First-principles data

WMn2GaB4 (space group #47) | BEEF-vdW | calculated band gap: 0.00 eV
ZnHgSSe (space group #156), -4.5% biaxial strain in the (10-10) plane, other dimensions held | r²SCAN | calculated E_g (direct): 0.913 eV
Li2ZnGeS4 (space group #31) | SCAN | calculated band gap: 2.69 eV; vs observed: Li2ZnGeS4 (α, orthorhombic): band gap 4.07 eV
MgIn2HfO6 (space group #148), on the lattice of MgLa2HfO6 | r2SCAN0 | calculated E_g (direct): 4.503 eV
Fe3Co2 (space group #164), -3% biaxial strain in the (0001) plane | GGA-PBEsol | a: 3.741 Å | lattice constant c: 4.877 Å | volumetric mass density: 8.019 g/cm³ | average distance from each atom to its closest neighbor: 2.319 Å | shortest Fe nearest-neighbour distance: 2.296 Å | longest Fe bond length in the first coordination shell: 2.777 Å
TiMn2Ga (space group Fm-3m) | r²SCAN (remark: doubtful) | calculated band gap: 0.00 eV
HfPtVS6 (space group #149) | sX-LDA | calculated band gap: 0.00 eV
PbSrSTe (space group #160) | HSE | electron effective mass m*: 0.23 m_0
MgScPt2Ga2 (space group #164) | HSE (remark: doubtful: it includes the strain energy of another functional's geometry) | formation energy: -0.99 eV per atom
C16H12O2Se9 (space group #2), on the lattice of C16H12O2S9 | rVV10 | m_h* (harmonic average over directions): 1.712 m_0
Mn4CdGaC2 (space group P-6m2) | BEEF-vdW | volume per atom: 12.1 Å^3/atom
KNbO3 (space group #221) | GGA-PBEsol | calculated E_g (direct): 2.154 eV
MnAu4Mg3 (space group I4/mmm), +2.25% biaxial strain in the (001) plane | MS-PBEl | magnetic moment: 0.54 μB/atom
Hg4MgSe4Te (space group #44) | PET-OMat-S+D3(BJ) (machine-learned potential) | wavenumber of the lowest-lying optical phonon at the Brillouin zone centre (negative if imaginary): 16.01 cm^-1
Zr4NbCN4 (space group #160) | MACE-MPA-0 (machine-learned potential) | K_0: 266 GPa
ZrVW (space group #74) | optB86b-vdW | density of states within about 0.2 eV of the Fermi energy: 1.185 states/eV per atom
FeAg12In3 (space group #123) | MACE-MPA-0 (machine-learned potential) (remark: without LO-TO splitting) | highest phonon wavenumber at q = 0 (without LO–TO splitting): 159 cm^-1
Zn2V2Se3S3 (space group #6) | r²SCAN | magnetic moment: 0.21 μB/atom
In2SSe2 (space group #164) | TM | calculated E_g (direct): 0.923 eV
SnGe4Si7 (space group #156), +3% biaxial strain in the (0001) plane | r²SCAN | volume per atom: 23.1 Å^3/atom
Ba2Li2HfS5 (space group C2/m) | HSE | calculated band gap: 2.06 eV
La2Sb (space group #139) | MACE-MPA-0 (machine-learned potential) | volume per atom: 32.9 Å^3/atom; vs observed: volume 32.32 Å³/atom (diffraction)
Ni8GaGe2 (space group #71) | HSE | volume per atom: 11.5 Å^3/atom
Mn2GeSe4 (space group #121), -2.4% uniaxial strain along [001] | HLE16 | magnetic moment: 0.00 μB/atom
LuNbSe4 (space group #15), -1% biaxial strain in the (001) plane | PET-OMat-S (machine-learned potential) | E_strain: 1.111 meV atom⁻¹ | ⟨σ_∥⟩ (tension positive): -0.741 GPa
Sr2CuO2ClBr (space group #107) | MACE-MPA-0 (machine-learned potential) | elastic stiffness constant C44: 21.12 GPa | Poisson's ratio (Voigt–Reuss–Hill average): 0.255 | longitudinal sound velocity v_l (polycrystalline): 4.339 km s⁻¹ | S-wave velocity of the polycrystalline material: 2.489 km s⁻¹ | elastic-constant Debye temperature T_D: 303.9 K
Ba2SrSb2 (space group #164) | HSE12 | electron effective mass m*: 0.38 m_0
Pd3NiAu2 (space group #123), spins alternating (110) planes | MS-PBEl | density of states within about 0.4 eV of the Fermi energy: 0.800 states/eV per atom | maximum site-projected spin moment: 1.031 Bohr magnetons
C11H24Cl6Ga2Te2 (space group #2), at 1 GPa | r2SCAN+D3(BJ) (remark: doubtful) | electron effective mass m*: 2.52 m_0
Ga2B2N3Sb (space group #160) | PET-OMAD-S (machine-learned potential) | wavenumber of the lowest-lying optical phonon at the Brillouin zone centre (negative if imaginary): 47.39 cm^-1
Sr2RuPt3Si4 (space group P-4m2) | PET-OMat-S (machine-learned potential) | formation energy: -0.87 eV per atom
Sc4GeAsTe2 (space group #10) | HSE | elastic-constant Debye temperature T_D: 360.1 K